Calculated properties

BaSe3 (P-421m), +2.25% biaxial strain in the (001) plane; r²SCAN; cell parameter a 7.520 Å; c-axis lattice parameter 4.222 Å; theoretical density 5.205 g/cm^3; average distance from each atom to its closest neighbor 2.646 Å; shortest Ba–neighbor distance in the first coordination shell 3.419 Å; largest Ba–ligand distance in the first coordination shell 4.222 Å [measured: unstrained BaSe3 (BaS3 type, P-421m): density 5.52 g/cm³ (X-ray powder diffraction); unstrained BaSe3 (P-421m): a = 7.287, c = 4.252 Å (single crystal, single-crystal X-ray diffraction)]
HgZnSeTe (R3m), +2% uniaxial strain along [11-20]; vdW-DF-cx; total energy per atom referenced to zero strain 1.436 meV/atom; uniaxial stress (+ tensile, − compressive) 0.790 GPa
CdGa2GeN4 (I-4), biaxially strained by +1.5% in the (001) plane; WC; conduction-band effective mass 0.12 mₑ
HfPtS2Se2 (P2/m); HSE06; calculated energy gap 1.07 eV
Sn6SSe2Te3 (C2/m), lattice fixed to that of Pb6SSe2Te3; PBEsol; calculated energy gap 0.00 eV
ordered Sc0.75In0.125Al0.125N (Pmmm), -0.75% [100] uniaxial strain; PBE; hole effective mass mh* harmonically averaged over directions 0.377 mₑ; total energy per atom referenced to zero strain 0.765 meV/atom; uniaxial stress (+ tensile, − compressive) -2.759 GPa
Pt4GeSi (C2/m); MACE-MPA-0 (machine-learned potential); bulk modulus 158 GPa
YSc2In2N5 (R3m), +1.5% axial strain along [11-20] at fixed cross-section; PBEsol (remark: doubtful); conduction-band effective mass 0.55 mₑ
Ga4C (R-3m), +1% biaxial strain in the (0001) plane; PBEsol; density of states N(E) averaged over approximately EF ± 0.4 eV 0.269 states/eV per atom
TiSnS4 (I-4), -1.5% uniaxial strain along [001]; PET-OMAD-S (machine-learned potential); mean atomic volume 25.8 Å^3/atom
alpha-quartz SiO2 (P3_221), +2.4% [0001] uniaxial strain; PBEsol; total energy per atom referenced to zero strain 1.664 meV/atom; uniaxial stress (+ tensile, − compressive) 2.037 GPa
PdCo2 (P-3m1); PBE; formation energy per atom 0.08 eV per atom